Calculated properties

Compound & Symmetry & Case & Functional & Result & measured \\
\hline
calcium hafnate (CaHfO3) & Cmcm & - & DD-r2SCANH & calculated minimum direct band gap 6.007 eV & - \\
Ge3Si & R3m & - & evGW0@r2SCAN & calculated minimum direct band gap 1.250 eV & - \\
SiGe & P-6m2 & at 6 GPa & WC & calculated minimum direct band gap 0.631 eV & - \\
ZnY2F8 & C2/m & - & DFT-PBEsol & calculated minimum direct band gap 6.308 eV & - \\
In4S2Te3Se & P1 & -1% biaxial strain in the (010) plane & hybrid DFT (HSE06) & calculated minimum direct band gap 1.859 eV; strain energy per atom 0.680 meV per atom; average in-plane normal stress (+ tensile, − compressive) -0.318 GPa & - \\
HfO2 & P42/nmc & - & rev-vdW-DF2 & calculated minimum direct band gap 4.697 eV & HfO2 (phase not stated): smallest direct gap = 5.9 eV \\
monoclinic gallium(III) oxide & - & - & CAM-B3LYP & calculated minimum direct band gap 7.323 eV & smallest direct gap = 4.9 eV (β, ARPES) \\
Ag2GeTeO6 & R3 & - & hybrid DFT (HSE06) & calculated minimum direct band gap 2.115 eV & - \\
BaVBiO6 & P312 & - & hybrid DFT (HSE06) & calculated minimum direct band gap 2.351 eV & - \\
SrZn2P2 & P-3m1 & - & HSE06@PBE & calculated minimum direct band gap 1.780 eV & smallest direct gap = 1.89 eV (powder, diffuse reflectance) \\
SnPbCl2I2 & P-1 & - & DD-PBE0 & calculated minimum direct band gap 3.355 eV & - \\
K2BaS2 & I4/mmm & - & r2SCAN0 & calculated minimum direct band gap 4.171 eV & - \\
MgP4O8 & P-1 & - & DFT-PBEsol & calculated minimum direct band gap 0.944 eV & - \\
Pb2Zn3S2Se3 & R3m & - & TASK & calculated minimum direct band gap 1.642 eV & - \\
InAl4P3As2 & R3m & - & PBEsol+D3(BJ) & calculated minimum direct band gap 1.708 eV & - \\
MgIn2SnO6 & R3 & - & PBEsol+D3 & calculated minimum direct band gap 1.897 eV & - \\
InAl3Sb4 & I-42m & -1% biaxial strain in the (100) plane & GLLB-SC & calculated minimum direct band gap 1.833 eV & - \\
Ca3SnS4 & P4/mmm & - & HISS & calculated minimum direct band gap 0.941 eV & - \\
Cd2SnO4 & Pbam & +2.25% uniaxial strain along [001] & hybrid DFT (HSE06) & calculated minimum direct band gap 2.094 eV & - \\
Li2AgPO4 & I-42m & - & hybrid DFT (HSE06) & calculated minimum direct band gap 5.153 eV & - \\
ScBiS3 & R3c & +0.8% uniaxial strain along [1-100] & r2SCANh & calculated minimum direct band gap 2.501 eV; strain energy per atom 0.311 meV per atom; uniaxial tensile stress (negative in compression) 0.516 GPa & - \\
Tl3TeI & C2/m & - & hybrid DFT (HSE06) & calculated minimum direct band gap 1.279 eV & - \\
SnGeSiO6 & P312 & - & DD-r2SCANH & calculated minimum direct band gap 5.662 eV & - \\
Ga2S2Te & I41md & - & hybrid DFT (HSE06) & calculated minimum direct band gap 3.188 eV & - \\